DFT results

Q: What does HSE06 give for BaBi2Sb2O9 in I4/mmm?
A: The calculated least direct gap is 2.39 eV.

Q: What does linear response in r²SCAN give for TiNb8Ga in R3m?
A: The electron-phonon coupling λ is 1.04.

Q: What does r²SCAN give for Sr2AcN2Cl in P-3m1?
A: The density is 5.74 g/cm³, the energy above competing phases is 2 meV/atom and the cohesive energy is 4.55 eV/atom.

Task: estimate the HSE06 result for ScHfAsS2 in Fddd.
Answer: calculated band gap 0.0 eV

Q: What does HSE06+D3 give for SbF3 in Pmmn?
A: The volume is 17 Å³ per atom.
Measurements on SbF3 (Ama2) find a volume of 16.76 Å³/atom (diffraction).

Q: What does r²SCAN+rVV10 give for AgSbCl6 in R-3?
A: The density-of-states mass of the electrons is 0.72 mₑ, the electron mass in the lightest direction is 0.75 mₑ, the electron mass in the heaviest direction is 0.83 mₑ, the electrons' distance to the next band at their edge is 4.21 eV, the density-of-states mass of the holes is 14.34 mₑ and the hole mass in the lightest direction is 4.65 mₑ.

Task: estimate the r²SCAN+rVV10 result for InBi in I4/mmm.
Answer: density 9.07 g/cm³, cohesive energy 2.53 eV/atom and states at Fermi level 0.486 per eV per atom

Task: estimate the r²SCAN result for AcAu2 in P6/mmm.
Answer: formation energy -0.9 eV per atom

Q: What does HSE06 give for Sr2H2(BH4)Br in R3m?
A: The calculated least direct gap is 5.05 eV.

Task: estimate the r²SCAN+rVV10 result for Ca5P8 in C2/m.
Answer: formation energy -1.1 eV per atom

Q: What does r²SCAN give for NaFe2Al6Si3 in P6/mmm?
A: The phonon-limited resistivity at 300 K along the best direction in r2SCAN is 21.23 μΩ cm, the ratio of the highest to the lowest resistivity by direction in r2SCAN is 1.03, the phonon-limited resistivity at 77 K by Ziman's formula in r2SCAN is 2.07 μΩ cm, the rise of the phonon-limited resistivity with temperature at 300 K in r2SCAN is 0.40 % per K, the Drude lifetime of the electrons at 300 K in r2SCAN is 19.9 fs and the plasma energy in r2SCAN is 3.36 eV.

Q: What does r²SCAN give for SrZnBi2 in I4/mmm?
A: The density is 7.90 g/cm³, the energy above competing phases is 13 meV/atom, the cohesive energy is 2.49 eV/atom and the states at Fermi level is 0.16 per eV per atom.